Simulation summary

Formula & Space group & experiment & Theory & Volume [Å3/atom] \\
\hline
B2 LiAg & - & volume 15.90 Å³/atom (diffraction) & DFT-r2SCAN & 16 \\
Ca2AuAs & Fm-3m & - & DFT-r2SCAN & 24 \\
ScTiGe & I4/mmm & - & DFT-r2SCAN & 19 \\
CaNi3RhC & P6/mmm & - & DFT-r2SCAN & 13 \\
SrScIr4 & F-43m & - & DFT-r2SCAN & 18 \\
MnPd6Pt & Fm-3m & - & DFT-r2SCAN & 15 \\
MgPd4Zn2Ga & P4/mmm & - & DFT-r2SCAN & 14 \\
Tl2Ga2Te3 & C2/m & - & r2SCAN+rVV10 & 32 \\
Ga2TeSe2 & Cc & Ga2TeSe2 (I41md): volume 28.26 Å³/atom (diffraction) & r2SCAN+rVV10 & 27 \\
Rb2LiSn4 & P-1 & - & DFT-r2SCAN & 36 \\
Na3O(OH) & Ima2 & - & DFT-r2SCAN & 14 \\
YbP5O14 & C2/c & - & DFT-r2SCAN & 13 \\
K2PbNpCl8 & P2/m & - & r2SCAN+U & 34 \\
C10H12IN3 & P-1 & - & r2SCAN+rVV10 & 11 \\
K6InTe4Cl & P63mc & volume 36.84 Å³/atom (298 K, diffraction) & r2SCAN+rVV10 & 36 \\
VZnAl2 & P4/mmm & - & DFT-r2SCAN & 14 \\
CoCrSe4 & C2/m & - & r2SCAN+rVV10 & 19 \\
Y2Ga5 & C2/m & - & DFT-r2SCAN & 20 \\
Y5In2Ga & Pbam & - & DFT-r2SCAN & 28 \\
HgMnBr3 & C2/m & - & r2SCAN+U+rVV10 & 28 \\
HfNb4Ir5 & P4/mmm & - & DFT-r2SCAN & 16 \\
Rh2NiSn & I4/mmm & Rh2NiSn (Fm-3m): volume 14.44 Å³/atom (diffraction) & DFT-r2SCAN & 14 \\
NdC6N9 & Cmcm & volume 14.31 Å³/atom (diffraction) & DFT-r2SCAN & 15 \\
HNO3 & P21/c & - & r2SCAN+rVV10 & 10 \\
Rh2AuIn & Fm-3m & - & DFT-r2SCAN & 16 \\
BaInIO6 & P312 & - & DFT-r2SCAN & 16 \\
BiGaSe3 & P21/m & - & r2SCAN+rVV10 & 30 \\
C6H20FeN14O8 & P-1 & volume 9.62 Å³/atom (120 K, diffraction) & r2SCAN+rVV10 & 9 \\
Cr3MnGa2 & P4mm & - & DFT-r2SCAN & 14 \\
Gd2ZnPo2O6(SO4)2 & P-1 & - & DFT-r2SCAN & 14 \\
Ag6ZnAl & P-6m2 & - & DFT-r2SCAN & 17 \\
Ti5FeSb2 & I4/mcm & volume 17.76 Å³/atom (diffraction) & DFT-r2SCAN & 17 \\